{"compound": "Mg4CdTe5", "space_group": "P3m1", "system": "(11-20) surface", "method": "DFT-r2SCAN", "surface energy [J/m2]": 0.33}
{"compound": "PrCoGe", "space_group": "P4/nmm, No. 129", "method": "DFT-r2SCAN", "volume [Å³/atom]": 20.5, "lab value": "volume 19.67 Å³/atom (diffraction)"}
{"compound": "ZrSe2", "space_group": "P-3m1", "system": "Cl on Se's site", "method": "a hydrogen-like model (on r2SCAN+rVV10's band mass)", "remark": "a hydrogen-like estimate", "defect's donor level by HSE06, below the conduction-band bottom [eV]": 0.01, "defect's deepest level by HSE06, from the nearer band edge [eV]": 0.01}
{"compound": "BaNb₃O₇N", "space_group": "Cm, No. 8", "method": "DFT-HSE06", "calculated band gap [eV]": 2.68}
{"compound": "CaCdPb", "space_group": "P-62m", "method": "DFT-r2SCAN", "density [g/cm³]": 7.18, "energy above competing phases [meV/atom]": 8, "cohesive energy [eV/atom]": 2.50, "states at Fermi level [per eV per atom]": 0.18}
{"compound": "CuGaTeSe(201̄) surface", "space_group": "Cc, No. 9", "method": "DFT-r2SCAN", "surface energy [J/m2]": 0.38}
{"compound": "AgGeSiP₃", "space_group": "Cm, No. 8", "method": "DFT-HSE06", "calculated band gap [eV]": 0.33}
{"compound": "SrBi₆V₄O₂₀", "space_group": "P1̄, No. 2", "method": "r2SCAN+U", "formation energy [eV/atom]": -2.07}
{"compound": "Pt3S4", "space_group": "R-3m", "method": "r2SCAN+rVV10", "net magnetic moment [μB/atom]": 0.00}
{"compound": "Cs2Pd(IO3)6", "space_group": "R-3", "method": "DFT-HSE06", "calculated band gap [eV]": 3.25}
{"compound": "SrGa₂", "space_group": "P6/mmm, No. 191", "method": "DFT-r2SCAN", "elongation of the equilibrium shape": 1, "flatness of the equilibrium shape": 1.05, "mean surface energy of the equilibrium shape [J/m²]": 0.85, "formation energy of a 5 nm particle [eV per atom]": -0.424, "sphericity of the equilibrium shape": 0.92, "share of the equilibrium shape on {0001} [%]": 3.5}
{"compound": "TmAgS2", "space_group": "I41md", "method": "DFT-r2SCAN", "remark": "4f levels left out", "calculated least direct gap [eV]": 2.61}
{"compound": "CaGd₄O₇", "space_group": "P1̄, No. 2", "method": "DFT-HSE06", "volume [Å³/atom]": 15.0}
{"compound": "CdZnSi₂P₄", "space_group": "I4̄, No. 82", "system": "interstitial Li atom (Liᵢ)", "method": "the study of a defect (r2SCAN, against HSE06's band edges)", "defect's formation energy in mid-gap, under the growth that favours it [eV]": 0.67, "interstitial's formation energy in mid-gap, from its element [eV]": -0.39}
{"compound": "LaLuO₃", "space_group": "Pnma, No. 62", "method": "DFT-HSE06", "complexity factor of the electrons in HSE06": 2, "electron mass in HSE06, in the lightest direction [mₑ]": 2.28, "electron mass in HSE06, in the heaviest direction [mₑ]": 2.54, "least vertical distance from the electrons' band to the next, near its edge, in HSE06 [eV]": 0.01, "assured complexity factor of the electrons in HSE06": 2, "assured density-of-states mass of the electrons in HSE06 [mₑ]": 3.87}
{"compound": "TlAsO2", "space_group": "Cc", "method": "r2SCAN, over all directions", "mean electron effective mass [m_e]": 0.53}
{"compound": "In2TeSe4", "space_group": "I4/m", "system": "(100) surface", "method": "r2SCAN+rVV10", "surface energy [J/m2]": 0.36}
{"compound": "Nb₂BN", "space_group": "Cmcm, No. 63", "method": "DFT-r2SCAN", "elongation of the equilibrium shape": 1.02, "flatness of the equilibrium shape": 1.31, "share of the equilibrium shape on its main form of face [%]": 52, "mean surface energy of the equilibrium shape [J/m²]": 2.13, "formation energy of a 5 nm particle [eV per atom]": -0.856, "sphericity of the equilibrium shape": 0.86}
{"compound": "PrPd2Al", "space_group": "Pnma", "method": "DFT-r2SCAN", "volume [Å³/atom]": 19.6}
{"compound": "Rb3Au3Bi2", "space_group": "R-3m", "method": "r2SCAN+rVV10", "bulk modulus [GPa]": 21}
{"compound": "CaPdHg5", "space_group": "P4/mmm", "system": "(100) surface", "method": "DFT-r2SCAN", "work function [eV]": 3.71}
{"compound": "Hf3Te4", "space_group": "P63/m", "system": "(10-10) surface", "method": "RPBE", "adsorption energy of H by RPBE [eV]": -1.25, "adsorption energy of OH by RPBE [eV]": -2.58, "adsorption energy of H less that of OH by RPBE [eV]": 1.33}
{"compound": "Nb₃Te₂", "space_group": "I4/mmm, No. 139", "method": "rev-vdW-DF2", "elongation of the equilibrium shape": 1, "flatness of the equilibrium shape": 4, "share of the equilibrium shape on its main form of face [%]": 66, "mean surface energy of the equilibrium shape [J/m²]": 0.50, "formation energy of a 5 nm particle [eV per atom]": -0.215, "sphericity of the equilibrium shape": 0.69}
{"compound": "Tl₃GdI₆", "space_group": "C2, No. 5", "method": "PBEsol, at the ground state's structure", "estimated depth of Ce³⁺'s 5d level below the conduction band [eV]": 0.87}